Simulation summary

GGA-PBEsol gives Ni₂AsBr (P-4m2, No. 115) (uniaxially strained by +2.4% along [100]) a volume of 18.1 Å³ per atom. GGA-PBEsol predicts that Na₂ScBiSb (P4/nmm, No. 129) has a volume of 30.2 Å³ per atom. GGA-PBEsol predicts that Ca3Ce3Sn2 (Pmmm) has a volume of 27.9 Å³ per atom. PET-MAD-S 1.6 (machine-learned potential) predicts that ScVPSb (P6₃mc, No. 186) (under an applied pressure of 5 GPa) has a volume of 17.7 Å³ per atom. Stillinger-Weber (force field) predicts that CdZn2S3 (R3) (+2% biaxial strain in the (0001) plane) has a volume of 22.0 Å³ per atom. PBE+D3(BJ) gives GeSSe (P-3m1, No. 164) a volume of 20.8 Å³ per atom. PBE+D3(BJ) gives In₄Ga₄P₅As₃ (Cm, No. 8) a volume of 24.2 Å³ per atom. PET-MAD-S 1.6 (machine-learned potential) gives ScYN₂ (P3m1, No. 156) (under an applied pressure of 3 GPa) a volume of 15.1 Å³ per atom. PET-OMAD-S (machine-learned potential) predicts that rhombohedral KNbO₃ has a volume of 12.9 Å³ per atom. In experiments on KNbO3 (P4mm), the volume is 12.98 Å³/atom (diffraction). PET-OMAD-S+D3(BJ) (machine-learned potential) predicts that Cs₃Sb (Fm-3m, No. 225) (under an applied pressure of 2 GPa) has a volume of 37.7 Å³ per atom. AM05 gives TiTa (P4/mmm) a volume of 17.3 Å³ per atom. PET-MAD-S 1.6 (machine-learned potential) gives TlAlO₂ (Fd-3m, No. 227) a volume of 16.0 Å³ per atom. Experimentally, TlAlO2 (R-3m) has a volume of 14.90 Å³/atom (diffraction).